Formula & Space group & System & lab value & Functional & Remark & Calculated E$_{g}$ [eV] \\
\hline
YNi$_{4}$Si & #65 & - & - & rSCAN & - & 0.00 \\
Au$_{2}$Mn & #12 & - & - & HISS & - & 0.00 \\
Cd5SSeTe3 & R3m & - & - & HISS & - & 1.33 \\
Ba$_{2}$TeSe$_{2}$S & #1 & - & - & HSE & doubtful: the k-mesh, or the interpolation on it, may be too coarse & 0.51 \\
KHCl$_{2}$ & #166 & - & - & HSE & - & 6.67 \\
Ba2AlAu & P3m1 & - & - & HSE & - & 0.00 \\
N & #194 & +4.5% axial strain in the [11$\bar{2}$0] direction & N2 (Pa-3): optical gap 8.5 eV (film, 6 K, VUV absorption) & DD-PBE0 & - & 14.46 \\
FeAl & #221 & - & band gap 0 eV (metallic, no gap) & HSEsol & - & 0.00 \\
SiGe & #187 & under an applied pressure of 6 GPa & Si0.5Ge0.5 (alloy, amorphous): optical gap 1.45 eV (film, hydrogenated a-Si,Ge:H, about 50 at.% Ge, glow discharge, Tauc plot) & M06-SX & - & 0.74 \\
PtPdIn & #12 & under +5.4% shear between [010] and [001] & - & HISS & - & 0.00 \\
TaZrCrMo$_{3}$ & #160 & - & - & r²SCAN & - & 0.00 \\
Ca$_{6}$Mg$_{3}$CdAl$_{2}$ & #107 & - & - & r²SCAN & - & 0.00 \\
KAlSbH & #160 & biaxial ε$_{∥}$ = -1%, (0001) plane & - & HSE & - & 2.36 \\
HgSb2S2Cl2 & C2/m & - & - & r²SCAN & - & 1.30 \\
Ag$_{3}$PSe$_{4}$ & #31 & - & - & GW (G0W0@r²SCAN) & - & 1.37 \\
Rb$_{2}$ThAu$_{2}$Te$_{4}$ & #12 & - & - & HSE & - & 1.31 \\
tetragonal BaMoO$_{4}$ & - & - & optical gap 4.5 eV (scheelite, powder, ball-milled 5 h at 500 rpm, crystallite size 24 nm, UV-Vis absorption) & DD-r²SCANH & - & 7.04 \\
monoclinic LuOF & - & - & - & HSE & - & 6.44 \\
HfSc3Ta4Ga4 & I4mm & - & - & r²SCAN+D3(BJ)-ATM & - & 0.00 \\
PbTi$_{2}$SnO$_{6}$ & #38 & (001) in-plane biaxial strain of +3.6%, no out-of-plane cell relaxation & - & r²SCAN & - & 1.65 \\
BaCa$_{2}$SeO$_{6}$ & #148 & - & - & PBE0 & - & 5.39 \\
CsMgAuSe$_{2}$ & #13 & - & - & GGA-PBEsol & doubtful: it relaxed to a cell whose proportions differ from the given one's by over 8% & 2.03 \\
LiLuNiSn & #216 & biaxial ε$_{∥}$ = +1%, (001) plane & - & HSE & - & 0.47 \\
Ba2LaRuO6 & R-3 & - & - & PBE0 & not the ground state & 3.00 \\